Simulation summary

Cs2Ac2SeS3 in Pm, #6 / r2SCAN / unit-cell edge length a: 7.821 Å / unit-cell edge length b: 4.516 Å / c: 8.607 Å / D_calc: 5.130 g/cc / average nearest-neighbor distance: 3.176 Å / angle between the a and c axes of the conventional cell: 107.7 deg
NbSiAs in P4/nmm, -1% biaxial strain in the (110) plane / r2SCAN / unit-cell edge length a: 3.492 Å / c: 7.843 Å / D_calc: 6.803 g/cc / average nearest-neighbor distance: 2.589 Å / minimum distance from Nb to its nearest neighbors: 2.654 Å / first-shell Nb bond distance (max.): 2.810 Å [experiment: unstrained NbSiAs (P4/nmm): a = 3.491, c = 7.899 Å (diffraction)]
Al2B3N5 in I-4m2, #119, external pressure of 2 GPa / r2SCAN / unit-cell edge length a: 2.736 Å / c: 20.04 Å / D_calc: 3.462 g/cc / average nearest-neighbor distance: 1.678 Å
ZnO2 in Pa-3, #205 / HSE06 / unit-cell edge length a: 4.885 Å / D_calc: 5.548 g/cc / average nearest-neighbor distance: 1.670 Å / average distance from Zn to its 6 nearest neighbors: 2.109 Å [experiment: a = 4.871 Å (cubic, X-ray diffraction), density 5.5 g/cm³ (298 K)]